| Compound | Space group | Theory | Remark | Result | experiment |
|---|---|---|---|---|---|
| EuC2 | I4/mmm | PET-OMat-S (machine-learned potential) | - | volume per atom 16.6 Å^3/atom | EuC2 (C2/c): volume = 18.70 Å³/atom (298 K, diffraction) |
| KAgTl₂O₂ | #8 | r²SCAN+D3(BJ)-ATM | - | E_form -0.70 eV per atom | - |
| Rh₂Ni | #71 | PET-OMAD-S (machine-learned potential) | - | volume per atom 12.5 Å^3/atom | - |
| In3GaAl2N6 | P3m1 | MACE-MPA-0 (machine-learned potential) | - | volume per atom 13.4 Å^3/atom | - |
| GaAlInB2N5 | Cm | GGA-PBEsol | - | volume per atom 9.4 Å^3/atom | - |
| CsRbTl₂Hg₂S₄ | #3 | GGA-PBEsol | doubtful | directionally averaged hole effective mass (harmonic mean) 0.795 m_e | - |
| Lu₂YAlO₆ | #148 | OFR2 | - | E_form -3.39 eV per atom | - |
| Sr4MgAsP7 | Cm | PET-OMAD-S (machine-learned potential) | - | speed of sound (shear waves, polycrystal) 3.037 km s⁻¹; ΘD (elastic) 345.9 K | - |
| HfBC | P63/mmc | TASK | - | density of states within about 0.2 eV of the Fermi energy 0.347 states/eV per atom | - |
| Ca4Zn | I4/mmm | AM05 | - | density of states within about 0.2 eV of the Fermi energy 0.939 states/eV per atom | - |
| Ca₂CdH₆ | #225 | HSE06 hybrid DFT | - | calculated energy gap 1.30 eV | - |
| monoclinic NiP₂ | #15 | HSE06 hybrid DFT | - | calculated energy gap 1.37 eV | optical gap = 0.73 eV (298 K) |